Task: estimate the SCAN result for Ti4Ga3 (space group P6/mmm, no. 191).
Answer: V/N 15 Å3/atom

Q: What does HSE give for TaCo (space group Pm-3m, no. 221) (remark: not the ground state)?
A: The V/N is 15 Å3/atom.

Task: estimate the PET-OMAD-S (machine-learned potential) result for TlPSSe2 (space group Immm, no. 71).
Answer: V/N 25 Å3/atom

Q: What does r²SCAN give for Na2PbOTe (space group P4/mmm)?
A: The V/N is 22 Å3/atom.

Task: estimate the r²SCAN result for InGa2PSb2 (space group P3m1, no. 156) (under an applied pressure of 4 GPa).
Answer: V/N 26 Å3/atom

Q: What does DFT-LDA give for Sn2ZrF8 (space group C2/m, no. 12)?
A: The V/N is 16 Å3/atom.

Task: estimate the PBEsol+D3(BJ) result for ordered Sn0.5Si0.125Ge0.375 (space group Cm, no. 8) (ε_[001] = -0.5%, uniaxial).
Answer: V/N 28 Å3/atom

Q: What does PET-OMAD-S (machine-learned potential) give for CsHS (space group P21/m, no. 11) (-0.5% (010) biaxial strain)?
A: The V/N is 29 Å3/atom.

Task: estimate the DFT-LDA result for LiNbO3-type LiTaO3.
Answer: V/N 10 Å3/atom
In experiments on it, the volume is 10.57 Å³/atom (293 K, diffraction).

Task: estimate the PET-MAD-S 1.6 (machine-learned potential) result for B20 RuGe (space group P213, no. 198).
Answer: V/N 14 Å3/atom

Q: What does SevenNet-0 (machine-learned potential) give for SrSc2O4 (space group P21/m, no. 11)?
A: The V/N is 14 Å3/atom.

Task: estimate the HISS result for ScPdAg (space group I4mm, no. 107).
Answer: V/N 18 Å3/atom